{"compound": "tetragonal MoCuO4", "space_group": "P4/nbm, no. 125", "method": "DFT (PBEsol)", "V/N [Å³ per atom]": 10.3, "lab value": "MoCuO4 (P-1): volume = 12.68 Å³/atom (diffraction)"}
{"compound": "monoclinic GeBiSbTe4", "space_group": "Cm, no. 8", "method": "rev-vdW-DF2", "V/N [Å³ per atom]": 32.5}
{"compound": "Mg4SiGeO8", "space_group": "F-43m", "system": "+1.5% biaxial strain in the (001) plane", "method": "rigid-ion Morse (force field)", "V/N [Å³ per atom]": 10.2}
{"compound": "β-MgMoO4", "space_group": "C2/m", "system": "+3% uniaxial strain along [100]", "method": "SevenNet-l3i5 (machine-learned potential)", "V/N [Å³ per atom]": 14.2, "lab value": "unstrained MgMoO4 (C2/m): volume = 13.23 Å³/atom (293 K, diffraction)"}
{"compound": "monoclinic C8H18N4O6", "space_group": "P21/c, no. 14", "method": "rVV10", "V/N [Å³ per atom]": 8.2, "lab value": "volume = 8.67 Å³/atom (100 K, diffraction)"}
{"compound": "triclinic C18H12N4", "space_group": "P-1, no. 2", "method": "r²SCAN+D3(BJ)", "V/N [Å³ per atom]": 10.5, "lab value": "volume = 11.19 Å³/atom (295 K, diffraction)"}
{"compound": "monoclinic Ni3Ir8", "space_group": "C2/m, no. 12", "system": "P = 2.5 GPa", "method": "DFT (PBEsol)", "V/N [Å³ per atom]": 13.1}
{"compound": "cubic Pd2HfLi", "space_group": "Fm-3m, no. 225", "method": "BLYP", "V/N [Å³ per atom]": 17.1}
{"compound": "CsAuHgTe2", "space_group": "Cmme", "method": "WC", "remark": "doubtful: it relaxed to a cell whose proportions differ from the given one's by over 8%", "V/N [Å³ per atom]": 33.0}
{"compound": "L12 SnNi3", "space_group": "Pm-3m, no. 221", "system": "+2.4% axial strain in the [001] direction", "method": "r2SCAN meta-GGA", "V/N [Å³ per atom]": 12.7, "lab value": "unstrained SnNi3 (Pm-3m): volume = 13.03 Å³/atom (diffraction)"}
{"compound": "alpha-SrSiO3", "system": "-1.2% axial strain in the [010] direction", "method": "r2SCAN meta-GGA", "V/N [Å³ per atom]": 14.9, "lab value": "unstrained SrSiO3 (C2/c): volume = 14.87 Å³/atom (293 K, diffraction)"}
{"compound": "tetragonal Be4ZnS2Se3", "space_group": "I-4m2, no. 119", "method": "r2SCAN meta-GGA", "V/N [Å³ per atom]": 17.1}
{"compound": "hexagonal TiZr4C2Se", "space_group": "P-6m2, no. 187", "method": "r²SCAN+rVV10", "V/N [Å³ per atom]": 16.9}
{"compound": "CoAg4Cu3", "space_group": "P3m1", "system": "+1.5% biaxial strain in the (10-10) plane", "method": "DFT (PBEsol)", "V/N [Å³ per atom]": 14.3}
{"compound": "B2 ZnYb", "method": "TPSS", "V/N [Å³ per atom]": 21.6, "lab value": "volume = 23.90 Å³/atom (diffraction)"}
{"compound": "tetragonal Ga2InBAs4", "space_group": "P-4m2, no. 115", "method": "MACE-MPA-0 (machine-learned potential)", "V/N [Å³ per atom]": 22.5}
{"compound": "trigonal NiMnS2O8", "space_group": "P-3m1, no. 164", "method": "MACE-MPA-0 (machine-learned potential)", "V/N [Å³ per atom]": 12.0}
{"compound": "orthorhombic NiBa3", "space_group": "Cmmm, no. 65", "method": "HSE06 hybrid DFT", "V/N [Å³ per atom]": 50.7}
{"compound": "cubic InCd3", "space_group": "Pm-3m, no. 221", "system": "+1.6% (001) biaxial strain", "method": "r2SCAN meta-GGA", "V/N [Å³ per atom]": 23.1}
{"compound": "monoclinic Sn3Pt2", "space_group": "P21/m, no. 11", "system": "+3% (010) biaxial strain", "method": "CHGNet 0.3.0 (machine-learned potential)", "V/N [Å³ per atom]": 23.7, "lab value": "unstrained Sn3Pt2 (P63/mmc): volume = 21.08 Å³/atom (diffraction)"}
{"compound": "tetragonal AlAu2Ti", "space_group": "P4/mmm, no. 123", "method": "HSE06 hybrid DFT", "V/N [Å³ per atom]": 16.5}
{"compound": "phenanthrene (C14H10)", "system": "P = 2 GPa", "method": "rVV10", "V/N [Å³ per atom]": 8.5, "lab value": "C14H10 (P21) at ambient pressure: volume = 10.09 Å³/atom (diffraction)"}
{"compound": "monoclinic InHf2Te4", "space_group": "P2/m, no. 10", "method": "DFT (PBEsol)", "V/N [Å³ per atom]": 31.8}
{"compound": "monoclinic Sc2YLa3O6", "space_group": "C2/m, no. 12", "system": "+0.5% axial strain in the [001] direction", "method": "DFT (PBEsol)", "V/N [Å³ per atom]": 19.5}